DFT results

- monoclinic Ca6Se3TeS2 in No. 12: r2SCAN meta-GGA static dielectric constant 11.8
- hexagonal ZrNbSiC in No. 187: GGA-PBEsol mean atomic volume 14.6 Å^3/atom
- monoclinic Li2MgTiSe4 in No. 10: r2SCAN meta-GGA (remark: without LO-TO splitting) highest optical phonon frequency at Γ 324 cm^-1
- cubic LiVCoAl in No. 216, +1.2% equibiaxial strain in (001): WC computed smallest direct gap 0.825 eV
- cubic Ga3Ge in No. 225: HSE06 hybrid DFT computed Eg 0.00 eV
- monoclinic Ca3VO4 in No. 13: TM net spin moment 0.00 μB per atom
- orthorhombic ZrAuAg2 in No. 25: PET-MAD-S 1.6 (machine-learned potential) (remark: doubtful: it relaxed to a cell whose proportions differ from the given one's by over 8%) mean atomic volume 18.6 Å^3/atom
- trigonal LiIrTe2 in No. 164: BEEF-vdW (remark: doubtful: the gap is so narrow that the bands may be crossed or inverted) computed smallest direct gap 0.389 eV
- trigonal CdHg2Zn3S6 in No. 156: GGA-PBEsol formation energy -0.55 eV atom⁻¹
- Lu4Ir2AgAuC2 in I4/mmm, +1.12% shear strain between [100] and [001]: MACE-MPA-0 (machine-learned potential) (remark: without LO-TO splitting) highest optical phonon frequency at Γ 905 cm^-1
- rhombohedral LaFe2Si in No. 166: rVV10 formation energy -0.32 eV atom⁻¹
- orthorhombic RuAsP in No. 31, +3% equibiaxial strain in (001): PET-OMat-S+D3(BJ) (machine-learned potential) strain energy per atom 30.92 meV atom⁻¹, mean in-plane stress σ∥ (positive = tensile) 10.10 GPa
- orthorhombic ordered RbLiZn0.5Cd0.5Se2 in No. 21, at the lattice parameters of Rb2Li2MgZnSe4: evGW0@PBEsol computed Eg 3.09 eV
- tetragonal ZrNi2Si2 in No. 139, (110) in-plane biaxial strain of -2.25%, no out-of-plane cell relaxation: HSE12s minimum optical phonon frequency ω_min at the Γ point (imaginary modes negative) 186.6 cm^-1
- M'-type yttrium orthotantalate, -0.5% equibiaxial strain in (010): DD-PBE0 computed Eg 6.26 eV [expt.: unstrained YTaO4 (P2/c): band gap 5.1 eV (powder, absorption edge and luminescence excitation)]
- orthorhombic Ca2AgPtIn4 in No. 38: r2SCAN+SOC mean density of states in a window of roughly ±0.4 eV centred on EF 0.360 states/eV per atom
- rhombohedral ordered Mg0.25Cd0.75Se0.25Te0.75 in No. 160, +1.2% shear, axes [11-20] and [0001]: PET-OMat-S (machine-learned potential) strain energy per atom 0.180 meV atom⁻¹, shear stress 0.143 GPa
- cubic Au3VTe4 in No. 215: r2SCAN meta-GGA (remark: doubtful: two programs disagree under PBEsol) orientation-averaged linear thermal expansion coefficient αL(300 K) 9.700 10⁻⁶/K
- rhombohedral MgTe (magnesium telluride) in No. 166, +1% equibiaxial strain in (0001): rev-vdW-DF2 computed smallest direct gap 1.930 eV [expt.: unstrained MgTe (F-43m): band gap 3.6 eV]
- rhombohedral CaB2HfO6 in No. 167: SevenNet-0 (machine-learned potential) mean atomic volume 11.6 Å^3/atom
- half-Heusler TaRuSb: RPA@r2SCAN formation energy -0.44 eV atom⁻¹
- tetragonal Ir3Ga2Al in No. 123: HSE06 hybrid DFT (remark: without LO-TO splitting) highest optical phonon frequency at Γ 387 cm^-1
- monoclinic ordered Ba0.5Sr0.5SnS2 in No. 10: OFR2 electron effective mass m* 0.29 m_0
- orthorhombic AlSnCu in No. 46: WC mean atomic volume 17.4 Å^3/atom
- orthorhombic Ti3MoIr2 in No. 65: RPA@r2SCAN formation energy -0.75 eV atom⁻¹
- rhombohedral RbBaSrTlI6 in No. 146: vdW-DF2 hole effective mass mh* harmonically averaged over directions 2.131 m_0
- hexagonal BaZnCu in No. 187: LDA (VWN) mean density of states in a window of roughly ±0.2 eV centred on EF 0.644 states/eV per atom, average Fermi velocity 5.350 10⁵ m/s
- Cu3Au-type PtNi3: MACE-MPA-0 (machine-learned potential) mean atomic volume 12.2 Å^3/atom
- BaCu2O4 in I41/a: GGA-PBEsol formation energy -1.28 eV atom⁻¹
- cubic Ti6IrSb in No. 200: PET-OMat-S (machine-learned potential) formation energy -0.48 eV atom⁻¹
- orthorhombic YSeI in No. 59: r2SCAN+D3(BJ) (remark: without LO-TO splitting) highest optical phonon frequency at Γ 202 cm^-1
- monoclinic ordered In0.75Al0.25Bi in No. 6: PET-MAD-S 1.6 (machine-learned potential) (remark: without LO-TO splitting) highest optical phonon frequency at Γ 268 cm^-1